As measured, ZrNiSn (F-43m) has a volume of 18.91 Å³/atom (diffraction). BLYP gives half-Heusler ZrNiSn (F-43m) a cell volume per atom of 20.2 A^3/atom.